Simulation summary

[TASK] Li3Hg2In3Se8 (P-4, No. 81): orientationally averaged effective hole mass (harmonic average) = 0.548 m_0
[HSE06] C10H10I2N2Pd (C2/m): calculated direct band gap = 2.985 eV, orientationally averaged effective hole mass (harmonic average) = 2.214 m_0
[rVV10] thiourea (CH4N2S) (Pnma, No. 62), at 8 GPa (remark: doubtful): orientationally averaged effective hole mass (harmonic average) = 0.962 m_0
[PET-OMat-S (machine-learned potential)] NbZrCoSi2 (C2/m, No. 12): lowest q = 0 optical phonon frequency ν_opt (minus sign if imaginary) = 126.3 cm-1
[AM05] Ti2MnIr2CoAl2 (P-4m2, No. 115): formation enthalpy = -0.79 eV atom⁻¹
[HSE06] NaBrF2 (R-3m, No. 166), -1.2% equibiaxial strain in (0001): lattice strain perpendicular to the (0001) planes = 0.663 %
[r2SCAN+D3(BJ)] GeP2O6F2 (P-3, No. 147), using the TiP2O6F2 cell parameters: conduction-band effective mass = 0.81 m_0
[r²SCAN] CrPt2Sn (Fm-3m, No. 225) (remark: not the ground state): N(E) within ~0.2 eV of EF = 0.544 states/eV per atom, average vF = 6.286 10⁵ m/s, spin polarization near the Fermi level = 25.42 %, C11 = 161.4 GPa, C12 = 179.9 GPa, C44 = 82.12 GPa
[MACE-MPA-0 (machine-learned potential)] IrPb2 (Fm-3m): longitudinal wave speed cL in a polycrystal = 3.034 km/s, vt (polycrystal) = 1.459 km/s, elastic-constant Debye temperature TD = 166.8 K
[vdW-DF3-opt1] Li3MgPt4Zn4 (Cm, No. 8): formation enthalpy = -0.57 eV atom⁻¹
[GFN1-xTB (tight binding)] Rh8Au (I4/mmm, No. 139): C44 = 54.53 GPa, ν_VRH = 0.359, longitudinal wave speed cL in a polycrystal = 4.478 km/s, vt (polycrystal) = 2.101 km/s, elastic-constant Debye temperature TD = 287.7 K
[BEEF-vdW] ScRhAuSn (I-4m2, No. 119) (remark: doubtful: it relaxed to a cell whose proportions differ from the given one's by over 8%): V/N = 18.6 Å³/atom
[r²SCAN] NaMoF6 (Fm-3m): unit-cell parameter a = 8.272 angstrom, mass density = 2.733 g/cm^3, mean nearest-neighbour distance = 1.935 angstrom; vs measured: a = 8.194 Å (diffraction)
[PET-MAD-S 1.6 (machine-learned potential)] YAgTeSe (P2/m, No. 10): lowest q = 0 optical phonon frequency ν_opt (minus sign if imaginary) = -34.97 cm-1
[PET-OMat-S (machine-learned potential)] FeMn3Ni3 (R3m, No. 160): C44 = 92.10 GPa, ν_VRH = 0.221, longitudinal wave speed cL in a polycrystal = 5.741 km/s, vt (polycrystal) = 3.438 km/s, elastic-constant Debye temperature TD = 513.5 K
[mBEEF] Zr5Ru4In (P4/mmm, No. 123), +2.4% strain along [100], no Poisson relaxation (remark: doubtful): N(E) within ~0.2 eV of EF = 0.333 states/eV per atom
[r²SCAN] Sc3RuIr2Al3 (P-62m, No. 189): unit-cell parameter a = 7.330 angstrom, length of lattice vector c = 3.233 angstrom, mass density = 7.743 g/cm^3, mean nearest-neighbour distance = 2.664 angstrom, shortest center-to-vertex distance in the Sc coordination polyhedron = 2.777 angstrom, distance from Sc to its farthest first-shell neighbor = 3.233 angstrom
[MACE-MPA-0 (machine-learned potential)] Sc2NiGa2 (Amm2, No. 38): V/N = 17.3 Å³/atom
[MS2] SnSb3 (R-3m, No. 166): V/N = 28.3 Å³/atom
[r²SCAN] Co3BiO8 (R-3m), at 20 GPa: calculated VBM–CBM gap = 0.00 eV
[MACE-MPA-0 (machine-learned potential)] ZrTa5C3Ge3 (P3m1, No. 156): lowest q = 0 optical phonon frequency ν_opt (minus sign if imaginary) = -37.04 cm-1
[LDA] CaNbNO2 (I4/mcm): formation enthalpy = -2.85 eV atom⁻¹
[PBEsol] Fe2Si (P-3m1, No. 164), -1% equibiaxial strain in (0001): V/N = 10.3 Å³/atom
[r²SCAN] TiNb4Mo5 (P4/mmm, No. 123): formation enthalpy = -0.11 eV atom⁻¹